{"formula": "monoclinic KZn(BH4)Cl2", "sg": "#11", "xc": "r²SCAN+rVV10", "mean atomic volume [Å³ per atom]": 16.3}
{"formula": "orthorhombic CaCo2B2", "sg": "#70", "xc": "r2SCAN", "mean atomic volume [Å³ per atom]": 11.9}
{"formula": "hexagonal Ti2SnAs", "sg": "#187", "xc": "PBEsol", "mean atomic volume [Å³ per atom]": 18.2}
{"formula": "cubic Na6HSe2Cl", "sg": "#225", "xc": "r²SCAN+rVV10", "mean atomic volume [Å³ per atom]": 21.0}
{"formula": "trigonal Hf2ZrS6", "sg": "#162", "xc": "r2SCAN", "mean atomic volume [Å³ per atom]": 23.7}
{"formula": "tetragonal Zr2ZnGa3Al2", "sg": "#107", "xc": "PBEsol", "mean atomic volume [Å³ per atom]": 16.7}
{"formula": "rhombohedral Mg2CdMoO6", "sg": "#146", "xc": "BEEF-vdW", "mean atomic volume [Å³ per atom]": 11.6}
{"formula": "monoclinic K2TaNbO6", "sg": "#6", "xc": "r2SCAN", "mean atomic volume [Å³ per atom]": 12.8}
{"formula": "orthorhombic AgH2F3", "sg": "#71", "xc": "r²SCAN+D4", "mean atomic volume [Å³ per atom]": 12.3}
{"formula": "orthorhombic Cs2LiPS4", "sg": "#36", "xc": "r2SCAN", "mean atomic volume [Å³ per atom]": 29.3}
{"formula": "orthorhombic CaLaGaO4", "sg": "#36", "xc": "r2SCAN", "mean atomic volume [Å³ per atom]": 12.8, "measured": "CaLaGaO4 (Pna21): volume = 15.49 Å³/atom (diffraction)"}
{"formula": "trigonal arsenious acid (H3AsO3)", "sg": "#147", "xc": "r²SCAN+rVV10", "mean atomic volume [Å³ per atom]": 13.1}
{"formula": "orthorhombic LaSnH", "sg": "#63", "xc": "r2SCAN", "mean atomic volume [Å³ per atom]": 21.3}
{"formula": "tetragonal LiBa2LaPb2", "sg": "#115", "xc": "PBE", "mean atomic volume [Å³ per atom]": 38.1}
{"formula": "orthorhombic Li4Sr3Bi4", "sg": "#71", "xc": "r²SCAN+rVV10", "mean atomic volume [Å³ per atom]": 27.3}
{"formula": "monoclinic rubidium perrhenate (RbReO4)", "sg": "#14", "xc": "r2SCAN", "mean atomic volume [Å³ per atom]": 19.8}
{"formula": "BaMgSn3", "sg": "I4mm", "xc": "r2SCAN", "mean atomic volume [Å³ per atom]": 31.1}
{"formula": "rhombohedral Bi2ScGaO6", "sg": "#146", "xc": "HSE06", "mean atomic volume [Å³ per atom]": 13.0}
{"formula": "Sn6Nb5Se16", "sg": "C2", "xc": "r²SCAN+rVV10", "mean atomic volume [Å³ per atom]": 24.2}
{"formula": "La2GeF2", "sg": "P-3m1", "xc": "r2SCAN", "mean atomic volume [Å³ per atom]": 22.5}
{"formula": "monoclinic Ti2O3F2·4H2O", "sg": "#12", "xc": "r²SCAN+rVV10", "mean atomic volume [Å³ per atom]": 9.5}
{"formula": "orthorhombic ZrNbTe2I2", "sg": "#44", "xc": "r²SCAN+rVV10", "mean atomic volume [Å³ per atom]": 30.9}
{"formula": "NaZrSe2", "sg": "R-3m", "xc": "r²SCAN+rVV10", "mean atomic volume [Å³ per atom]": 22.2}
{"formula": "orthorhombic ReRhPt", "sg": "#62", "xc": "LDA", "mean atomic volume [Å³ per atom]": 13.9}